Crystal	Symmetry	measured	Theory	E_form [eV per atom]
ThAl2	I4_1/amd, #141	ThAl2 (P6/mmm): formation enthalpy = -140 kJ/mol (298 K, direct synthesis calorimetry)	r²SCAN	-0.5
Ca12CuMg5Ir6O36	P-1, #2	-	r²SCAN	-2.2
Zr8ON10	R-3m, #166	-	r²SCAN	-1.9
Bi10Ge4O23	P1, #1	-	r²SCAN	-1.5